formula; symmetry; case; theory; remark; result; experimental value
LaNi3B2; P6/mmm; -; r2SCAN; -; near-Fermi-level density of states (DOS, window half-width ≈ 0.2 eV) 0.687 states/eV per atom; -
tantalum niobium tungsten carbide Ta₂NbWC₄; P6̄m2, #187; biaxially strained by -2% in the (0001) plane; r2SCAN; -; "near-Fermi-level density of states (DOS, window half-width ≈ 0.2 eV) 0.605 states/eV per atom; energy difference ΔE with respect to the unstrained lattice 20.77 meV per atom; average in-plane stress (σ_xx + σ_yy)/2 (tensile > 0) -15.12 GPa"; -
lead germanide PbGe₇; P3m1, #156; -; PBEsol; -; near-Fermi-level density of states (DOS, window half-width ≈ 0.2 eV) 0.153 states/eV per atom; -
AuPd₃In₄ intermetallic; P3m1, #156; -; PBEsol; -; near-Fermi-level density of states (DOS, window half-width ≈ 0.2 eV) 0.367 states/eV per atom; -
ordered Hf₀.₅Ti₀.₅Ge; Amm2, #38; -; PBE; -; "near-Fermi-level density of states (DOS, window half-width ≈ 0.2 eV) 0.456 states/eV per atom; mean carrier speed at the Fermi energy 4.228 10⁵ m/s"; -
P1 Pb1 Se1 Y1; P4/mmm, #123; -; PBEsol; -; near-Fermi-level density of states (DOS, window half-width ≈ 0.2 eV) 0.043 states/eV per atom; -
copper cobalt aluminum oxide CuCo₂AlO₄; C2/m, #12; biaxially strained by +1.5% in the (001) plane; PBEsol; -; "near-Fermi-level density of states (DOS, window half-width ≈ 0.2 eV) 0.346 states/eV per atom; energy difference ΔE with respect to the unstrained lattice 4.762 meV per atom; average in-plane stress (σ_xx + σ_yy)/2 (tensile > 0) 5.291 GPa"; -
ordered SnSi₁.₅Ge₁.₅C; R3m, #160; -; LDA; -; near-Fermi-level density of states (DOS, window half-width ≈ 0.2 eV) 0.131 states/eV per atom; -
Ge1 Ni1 Si1 V1; Pm, #6; -; PBE; -; near-Fermi-level density of states (DOS, window half-width ≈ 0.2 eV) 0.488 states/eV per atom; -
iron; Im3̄m, #229; bcc starting configuration; r2SCAN; -; "near-Fermi-level density of states (DOS, window half-width ≈ 0.2 eV) 0.594 states/eV per atom; mean carrier speed at the Fermi energy 5.104 10⁵ m/s; electron spin polarization in an energy window around E_F -64.34 %; maximum spin magnetic moment on a single atom 2.742 μ_B"; ordered moment = 2.2 μB (for Fe, by neutron scattering)
NaGdGa₆ intermetallic; P4/mmm, #123; biaxially strained by -4.5% in the (110) plane; PBE; -; "near-Fermi-level density of states (DOS, window half-width ≈ 0.2 eV) 0.452 states/eV per atom; electron spin polarization in an energy window around E_F -7.07 %; maximum spin magnetic moment on a single atom 6.794 μ_B; energy difference ΔE with respect to the unstrained lattice 24.87 meV per atom; average in-plane stress (σ_xx + σ_yy)/2 (tensile > 0) -4.771 GPa"; -
scandium vanadium cobalt hydride ScV₂CoH₆; Amm2, #38; -; PBEsol+U; -; near-Fermi-level density of states (DOS, window half-width ≈ 0.2 eV) 0.500 states/eV per atom; -
IrPtGeSi; Pm; +0.5% biaxial strain in the (010) plane; PBE; -; "near-Fermi-level density of states (DOS, window half-width ≈ 0.2 eV) 0.169 states/eV per atom; energy difference ΔE with respect to the unstrained lattice 0.664 meV per atom; average in-plane stress (σ_xx + σ_yy)/2 (tensile > 0) 1.407 GPa"; -
Ge2 Ni6 P1; P6̄2m, #189; -; LDA; -; near-Fermi-level density of states (DOS, window half-width ≈ 0.2 eV) 0.214 states/eV per atom; -
As1 B2 Ga2 Sb3; Pm, #6; -; r2SCAN; -; near-Fermi-level density of states (DOS, window half-width ≈ 0.2 eV) 0.084 states/eV per atom; -
palladium selenide Pd₄Se; P4̄2₁c, #114; -; r2SCAN; -; near-Fermi-level density of states (DOS, window half-width ≈ 0.2 eV) 0.454 states/eV per atom; -
AuPb₄ intermetallic; Ccce, #68; shear strain of +4.5% between the [100] and [001] directions; PBEsol; -; "near-Fermi-level density of states (DOS, window half-width ≈ 0.2 eV) 0.496 states/eV per atom; shear stress τ 0.697 GPa"; -
mercury bismuth chloride Hg₂BiCl; R3m, #160; -; LAK; -; near-Fermi-level density of states (DOS, window half-width ≈ 0.2 eV) 0.195 states/eV per atom; -
PtNi₃Al₄ intermetallic; Pm, #6; uniaxial strain ∥ [010]: +3%, transverse dimensions constant; PBE; -; "near-Fermi-level density of states (DOS, window half-width ≈ 0.2 eV) 0.374 states/eV per atom; energy difference ΔE with respect to the unstrained lattice 9.210 meV per atom; uniaxial stress (+ tensile, − compressive) 7.341 GPa"; -
ordered NiGe₀.₅Si₀.₅; Pmn2₁, #31; -; PBEsol; -; near-Fermi-level density of states (DOS, window half-width ≈ 0.2 eV) 0.311 states/eV per atom; -
K2 Pb1 Si1 Te4; C2/m, #12; biaxially strained by +0.75% in the (001) plane; PBE; -; "near-Fermi-level density of states (DOS, window half-width ≈ 0.2 eV) 0.532 states/eV per atom; energy difference ΔE with respect to the unstrained lattice 0.524 meV per atom; average in-plane stress (σ_xx + σ_yy)/2 (tensile > 0) 0.322 GPa"; -
Ge1 Mo1 Si1; Fdd2, #43; -; rSCAN; -; near-Fermi-level density of states (DOS, window half-width ≈ 0.2 eV) 0.233 states/eV per atom; -
TaCr3VN5; Cm; -; SCAN; -; near-Fermi-level density of states (DOS, window half-width ≈ 0.2 eV) 0.706 states/eV per atom; -
Mo1 Si1; Pm3̄m, #221; -; r2SCAN; -; "near-Fermi-level density of states (DOS, window half-width ≈ 0.2 eV) 1.114 states/eV per atom; mean carrier speed at the Fermi energy 4.477 10⁵ m/s"; -
Ni₃Fe intermetallic; C2/m, #12; ε_biax = +1% in the (001) plane, all other strains zero; revPBE; -; "near-Fermi-level density of states (DOS, window half-width ≈ 0.2 eV) 1.278 states/eV per atom; mean carrier speed at the Fermi energy 2.465 10⁵ m/s; electron spin polarization in an energy window around E_F -74.36 %; maximum spin magnetic moment on a single atom 2.886 μ_B; energy difference ΔE with respect to the unstrained lattice 2.413 meV per atom; average in-plane stress (σ_xx + σ_yy)/2 (tensile > 0) 3.739 GPa"; unstrained Ni3Fe (Cu3Au type (L1_2), Pm-3m): ordered moment = 2.97 μB (for Fe, 298 K, neutron diffraction and magnetization)
NiCu₃ intermetallic; Cmmm, #65; -; LDA; -; "near-Fermi-level density of states (DOS, window half-width ≈ 0.2 eV) 0.501 states/eV per atom; mean carrier speed at the Fermi energy 4.965 10⁵ m/s"; -
ordered Hf₀.₅Ti₀.₅Si₀.₅Ge₀.₅; Pmmm, #47; -; PBE; -; "near-Fermi-level density of states (DOS, window half-width ≈ 0.2 eV) 0.534 states/eV per atom; mean carrier speed at the Fermi energy 3.829 10⁵ m/s"; -
InGa2AlSe6; R3; +2.4% biaxial strain in the (0001) plane; optB86b-vdW; doubtful; near-Fermi-level density of states (DOS, window half-width ≈ 0.2 eV) 0.018 states/eV per atom; -
C1 Cr1 Si1 Ti1; R3m, #160; -; r2SCAN; -; "near-Fermi-level density of states (DOS, window half-width ≈ 0.2 eV) 0.914 states/eV per atom; mean carrier speed at the Fermi energy 2.380 10⁵ m/s"; -
Li2 Nb1 Sb1 Se6; R3̄, #148; -; PBEsol; -; near-Fermi-level density of states (DOS, window half-width ≈ 0.2 eV) 0.522 states/eV per atom; -
CoNi₂Cu₂ intermetallic; R3m, #160; -; vdW-DF; -; "near-Fermi-level density of states (DOS, window half-width ≈ 0.2 eV) 0.942 states/eV per atom; electron spin polarization in an energy window around E_F -53.47 %; maximum spin magnetic moment on a single atom 1.548 μ_B"; -
rock-salt yttrium antimonide; -; -; PBE; -; "near-Fermi-level density of states (DOS, window half-width ≈ 0.2 eV) 0.143 states/eV per atom; Voigt–Reuss–Hill shear modulus 35.21 GPa; Young's modulus (Voigt–Reuss–Hill average) 88.77 GPa; second-order elastic constant C11 148.6 GPa; second-order elastic constant C12 18.42 GPa; second-order elastic constant C44 22.73 GPa"; -